Calculations on the Nb2Ta3(105) surface (I4/mmm, #139) with DFT (r2SCAN) yield a work function of 4.71 eV. Calculations on MgMo2O5 (Cmcm, #63) with derived from displacements and Berry phases for the dielectric response (r²SCAN+U) yield a frequency of the softest polar mode of 83 cm-1. Calculations on C2GeTi3 (P63/mmc, #194) with DFT (r2SCAN) yield a volume per atom of 12.3 Å^3/atom. With DFT (r2SCAN), we obtain for the BeHgS2(001) surface (I-42d, #122) a γ_surf of 0.56 J m-2. Calculations on chalcopyrite InGaP2 (I-42d) with r²SCAN+rVV10 yield a volume per atom of 22.6 Å^3/atom. With hybrid DFT (HSE06), we obtain for Ca3GaN3 (P63/m, #176) a calculated smallest direct gap of 2.14 eV. Calculations on the (21-30) surface of Lu3NiGa5 (P-62m) (no spin) with DFT (r2SCAN) yield a γ_surf of 1.46 J m-2. With DFT (r2SCAN), we obtain for GeLiTe2 (P-1, #2) a crystal density of 4.74 g cm⁻³, a signed distance to the hull of all other phases (positive above) of -14 meV atom⁻¹ and a cohesive energy (E_coh) of 3.00 eV atom⁻¹. When GeLiTe2 (triclinic) is measured, the density is 4.9 g/cm³ (X-ray density). With r²SCANh, we obtain for LiNb8O10 (I41/amd, #141) a calculated energy band gap of 0.00 eV. With DD-RSH-CAM with spin-orbit coupling, we obtain for GaNbO4 (gallium niobate) (C2/m, #12) a calculated minimum direct energy gap less the fundamental gap with the dielectric-dependent range-separated hybrid DD-RSH-CAM of 0.27 eV. Calculations on Al2Ga4O9 (C2/m, #12) (temperature: 300) with Boltzmann equation in the hybrid HSE06 yield an orientation-averaged phonon thermal conductivity at 300 K calculated with the HSE06 hybrid functional of 15.04 W/m·K, a min. principal κ_L (300 K, BTE, HSE06) of 13.19 W/m·K, an anisotropy factor κ_lat(max)/κ_lat(min) at T = 300 K from the BTE with the HSE06 hybrid functional of 1.26, a mean frequency-normalised phonon linewidth at 300 K from HSE06 Boltzmann transport of 1.13 % and an off-diagonal share of the lattice thermal conductivity at 300 K in an HSE06 BTE calculation of 3.77 %. With DFT (r2SCAN), we obtain for NaGaH4 (sodium gallium hydride) (Cmcm, #63) a volume per atom of 13.0 Å^3/atom. Experimentally, it has a volume of 13.32 Å³/atom (diffraction). Calculations on Ga4O8Ti (C2/m, #12) with DFT (r2SCAN) yield a crystal density of 5.18 g cm⁻³, a signed distance to the hull of all other phases (positive above) of 5 meV atom⁻¹ and a cohesive energy (E_coh) of 5.31 eV atom⁻¹. Calculations on YMoO3 (Pnma) with hybrid DFT (HSE06) (remark: without spin-orbit coupling) yield a minimum vertical separation between the two lowest conduction bands near the CBM (HSE06, up to 5 eV) of 0.31 eV. With rev-vdW-DF2, we obtain for Cl2Li5PSe4 (Amm2, #38) a formation energy from the elements of -1.18 eV atom⁻¹. With HSE06+D3, we obtain for GaNO2Zn2 (Cmc21, #36) a magnetic moment per atom of 0.00 Bohr magnetons per atom.